{"formula": "chalcopyrite copper indium selenide", "sg": "I-42d, #122", "xc": "hybrid DFT (HSE06)", "calculated smallest direct band-gap energy Eg,dir [eV]": 0.83, "experiment": "band gap 1.01 eV (chalcopyrite, quoted experimental gap-composition relation)"}
{"formula": "lanthanum(III) phosphate", "sg": "P21/c, #14", "xc": "DFT (r2SCAN)", "cell length a [Å]": 6.522, "lattice constant b [Å]": 7.109, "length of lattice vector c [Å]": 8.312, "β [°]": 126.45, "experiment": "a = 6.839, b = 7.075, c = 6.508 Å (monazite, P21/n setting, powder XRD, on the paper's own axes)"}
{"formula": "bismuth tellurium iodide", "sg": "P3m1, #156", "case": "using the r2SCAN-rVV10 relaxed structure", "xc": "DD-r2SCANH", "remark": "without spin–orbit coupling, which may invert its bands", "calculated bandgap energy [eV]": 1.84, "experiment": "band gap 0.38 eV (trigonal layered ambient-pressure phase)"}
{"formula": "SnGeS3", "sg": "P21/c, #14", "xc": "BEEF-vdW", "cell volume per atom [A^3/atom]": 28.4, "experiment": "volume 24.47 Å³/atom (diffraction)"}
{"formula": "CsCl-type LaAg", "sg": "Pm-3m", "xc": "SCAN", "elastic modulus C33 [GPa]": 83.3, "elastic modulus C44 [GPa]": 23.0, "elastic modulus C66 [GPa]": 23.0, "experiment": "C44 20.9 GPa (270 K, elastic constant measurement)"}
{"formula": "dipotassium tetraborate", "sg": "P-1, #2", "xc": "vdW-DF2", "cell volume per atom [A^3/atom]": 12.4, "experiment": "volume 11.92 Å³/atom (diffraction)"}
{"formula": "pentavanadium trisilicide", "sg": "I4/mcm, #140", "xc": "DFT (r2SCAN)", "binding energy per atom relative to free atoms [eV/atom]": 5.29}
{"formula": "alpha-Cd3P2", "sg": "P42/nmc", "xc": "MS2", "formation energy [eV/atom]": 0.01, "experiment": "formation enthalpy -120 kJ/mol (298 K, thermochemical tables)"}
{"formula": "rock salt sodium bromide", "xc": "DFT (r2SCAN)", "remark": "without LO-TO splitting", "highest optical phonon frequency at Γ [1/cm]": 139, "experiment": "NaBr (Fm-3m): highest zone-centre phonon 135 cm⁻¹ (film, far-infrared transmission)"}
{"formula": "rock-salt TaC", "sg": "Fm-3m", "xc": "rVV10", "cell volume per atom [A^3/atom]": 11.4, "experiment": "volume 11.04 Å³/atom (diffraction)"}
{"formula": "delta-dierbium trisulfide", "xc": "rVV10", "cell volume per atom [A^3/atom]": 23.6, "experiment": "volume 22.95 Å³/atom (diffraction)"}
{"formula": "cubic strontium difluoride", "sg": "Fm-3m, #225", "xc": "PBE+D3", "K0 [GPa]": 68, "experiment": "bulk modulus 70.6 GPa (260 K, from single-crystal elastic constants)"}